DFT results

Al<sub>2</sub>Cu (Cmce) / phonons alone in r2SCAN, at 300 K / electron mean free path λ at room temperature (r2SCAN, with any SOC correction): 17.8 nm / phonon-limited electrical resistivity at room temperature: 10.62 μΩ cm; vs measured: Al2Cu (θ, body-centred tetragonal, I4/mcm): resistivity = 7 μΩ cm (293 K)
NiTc<sub>9</sub> (P2<sub>1</sub>/m) / PBEsol with the coupling to phonons / γ: 31.07 mJ/(mol K²)
S<sub>5</sub>Sc<sub>4</sub>SiY<sub>2</sub> (C2/m) / r2SCAN / B<sub>0</sub>: 94 GPa
BaK<sub>2</sub>O<sub>12</sub>Os<sub>4</sub> (R-3) / r2SCAN+rVV10 / formation energy from the elements: -1.5 eV per atom
ScMgAg2 (Fm-3m) / r2SCAN / theoretical band gap: 0.0 eV
PbO (P4/nmm) / r2SCAN / shear modulus μ: 12 GPa / modulus of elasticity in tension: 30 GPa
Mn3Sb2S6 (Cmc21) / PBEsol+U, on the structure from r2SCAN+rVV10, of the electrons alone, at long wavelengths / refractive index: 3.436 / refractive index anisotropy (Δn): 0.303
BCuS<sub>4</sub>Sr (I-4) / r2SCAN / density: 3.45 g/cm^3 / energy above the convex hull of competing phases: 114 meV per atom / cohesive energy E<sub>c</sub>: 4.27 eV per atom
NiZn<sub>2</sub> (Cmmm) / r2SCAN, Reuss's bound at 300 K / r2SCAN-calculated K<sub>Reuss</sub> at room temperature: 132.6 GPa
AlNi<sub>4</sub>Si<sub>3</sub> (R3) / r2SCAN, from the Fermi surface / ⟨ħω_p⟩: 3.12 eV
As<sub>4</sub>FeMn<sub>3</sub> (P-3m1) / r2SCAN / maximum on-site magnetic moment: 3.78 μ_B / μ_0M_s: 1.19 T / magnitude of the spin polarisation P at the Fermi energy: 39 % / energy advantage of parallel spin alignment over the best alternative arrangement: 20 meV per magnetic atom
ErWB4 (Pbam), temperature: 300 / r2SCAN / lattice thermal conductivity along the c axis at room temperature (BTE, r2SCAN): 41.47 W/m·K
C<sub>3</sub>Cr<sub>4</sub>N (Pmm2) / r2SCAN / average volume per atom: 8 Å³/atom
AgCuWTe4 (I222), temperature: 600, bands: hse06, carriers: holes, doping: 19 / strained cells' stresses (r2SCAN) / input longitudinal modulus for the AMSET calculation: 32 GPa
BaCaSi4 (I-4m2) / r2SCAN / shear modulus μ: 38 GPa / modulus of elasticity in tension: 93 GPa
Ga<sub>3</sub>NaSe<sub>5</sub> (P2<sub>1</sub>/c) / an independent-particle absorption spectrum (r2SCAN+rVV10, shifted to HSE06's gap) / zero-frequency birefringence at the independent-particle level: 0.094 / polarization anisotropy of the absorption onset: 0.33 eV / long-wavelength refractive index (IPA): 2.33 / electronic contribution to the relative permittivity at the independent-particle level: 5.43 / theoretical optical absorption edge minus bandgap: 0.56 eV
GeSi (P-3m1), temperature: 300 / Boltzmann equation in PET-MAD, on a structure that the potential relaxed and DFT didn't / mean lattice thermal conductivity κ<sub>L</sub> at room temperature (BTE, machine learning potential): 33.14 W/m·K / κ<sub>L</sub>,avg (300 K, isotopically pure, BTE, MLIP): 37.08 W/m·K / average phonon linewidth-to-frequency ratio at room temperature from the Boltzmann transport equation with a machine-learned interatomic potential: 0.37 % / off-diagonal fraction κ<sub>OD</sub>/κ<sub>L</sub> at room temperature (phonon Boltzmann transport, MLFF): 2.88 % / four-phonon scattering fraction for heat-carrying phonons at room temperature (BTE, MLIP): 6.9 % / Λ at κ<sub>cum</sub>/κ<sub>L</sub> = 0.5 (MLP-based phonon BTE, 300 K): 107.5 nm
ordered V<sub>3</sub>Ge<sub>0.5</sub>Si<sub>0.5</sub> (Pm-3) / r2SCAN / density: 6.48 g/cm^3 / cohesive energy E<sub>c</sub>: 5.02 eV per atom / D(E<sub>F</sub>): 1.13 per eV per atom
Sr2Mg2Sb3 (C2/m) / derived from AMSET without the carriers' screening of phonons (r2SCAN's bands fitted to HSE06's, with spin-orbit coupling), and from the phonons' Boltzmann equation (r2SCAN+rVV10) / zT_max (n-type, 300 K, calculated κ<sub>lat</sub>): 0.08
ordered Ga<sub>1.5</sub>Al<sub>0.5</sub>O<sub>3</sub> (R-3) / r2SCAN / shear modulus μ: 115 GPa / modulus of elasticity in tension: 296 GPa
BiGa<sub>3</sub> (Pbcm) / r2SCAN+rVV10 / formation energy from the elements: 0.0 eV per atom
Nb3Au (Pm-3m) / r2SCAN / formation energy from the elements: 0.0 eV per atom
O<sub>16</sub>PbSn<sub>7</sub> (Fmmm) / r2SCAN+rVV10 / shear modulus μ: 91 GPa / modulus of elasticity in tension: 237 GPa
BaNd2CuO5 (Pnma) / r2SCAN+U / average volume per atom: 15 Å³/atom; vs measured: BaNd2CuO5 (P4/mbm): volume = 14.49 Å³/atom (diffraction)